Calculations on ordered Mg₀.₅Hg₀.₅Te (P3m1) (P = 3 GPa) with r2SCAN yield an average volume per atom of 32.4 Å3/atom. With r2SCAN, we obtain for ordered Ga₀.₅Al₀.₅As₀.₇₅Sb₀.₂₅ (Fmm2) a hole eff. mass (directional harmonic avg.) of 0.188 m_0. Calculations on HgAlTlSnBr₄ (Cm) with r2SCAN yield a hole eff. mass (directional harmonic avg.) of 0.445 m_0. Calculations on AlBiCl6 (P312) with mTASK (remark: doubtful) yield a hole eff. mass (directional harmonic avg.) of 3.374 m_0. Experimentally, unstrained MnCoNiSn (F-43m) has a saturation moment per atom of 1.2 μB (5 K, magnetisation isotherm to 50 kOe). With LDA, we obtain for quaternary Heusler MnCoNiSn (+1% biaxial strain parallel to (001), zero out-of-plane strain) a magnetic moment of 1.18 μ_B/atom. Calculations on Ta3In (P4/mmm) (-2.4% biaxial strain in the (100) plane) with PET-MAD-S 1.6 (machine-learned potential) yield a strain energy Es of 12.21 meV atom⁻¹ and a mean in-plane normal stress in the tension-positive convention of -4.541 GPa. Calculations on the lead magnesium sulfide Pb₂MgS₃ (P3̄m1) with PBEsol yield an electron effective mass of 0.27 m_0. With HSE06, we obtain for ordered Cd₀.₈₇₅Zn₀.₁₂₅Te (P3m1) a computed lowest direct band-gap energy E_dir of 1.548 eV. With HSE06, we obtain for the lithium yttrium palladium silicide LiYPdSi (F4̄3m) (remark: without LO-TO splitting) a top zone-centre optical mode of 356 1/cm. Calculations on In3Al2Sb2As3 (R3m) (-2% uniaxial strain along [1-100]) with HSE06 yield an average volume per atom of 28.4 Å3/atom. With r2SCAN0, we obtain for the cesium yttrium indium bromide CsYIn₂Br₆ (R3) a computed bandgap of 4.44 eV. Calculations on Sr₄GeTeI₂ (P2/m) ([100] axis strained by +3%, remaining dimensions unchanged) with r2SCAN-L yield a strain energy Es of 4.261 meV atom⁻¹ and a uniaxial stress σ (positive in tension) of 1.343 GPa. With HSE06, we obtain for the scandium telluride Sc₂Te (I4/mmm) (+1.5% (001) biaxial strain) a D(E) averaged from about 0.2 eV below to about 0.2 eV above EF of 0.804 states/eV per atom, a strain energy Es of 4.525 meV atom⁻¹ and a mean in-plane normal stress in the tension-positive convention of 1.997 GPa. Calculations on ordered SnS₀.₂₅Te₀.₇₅ (C2/m) with LDA (remark: doubtful: it includes the strain energy of another functional's geometry) yield a ΔEf of -0.27 eV atom⁻¹. Calculations on ordered ZrS₁.₅Te₀.₅ (P3m1) with rVV10 (remark: without LO-TO splitting) yield a top zone-centre optical mode of 313 1/cm. Calculations on Sn2SiGe2 (Cm) with PBEsol yield a lattice parameter a of 21.93 Å, a b of 4.209 Å, a cell parameter along the c axis of 5.970 Å, a crystal density of 5.138 g/cm^3, an avg. NN distance rNN of 2.500 Å and a lattice parameter β (conventional cell) of 105.5 °.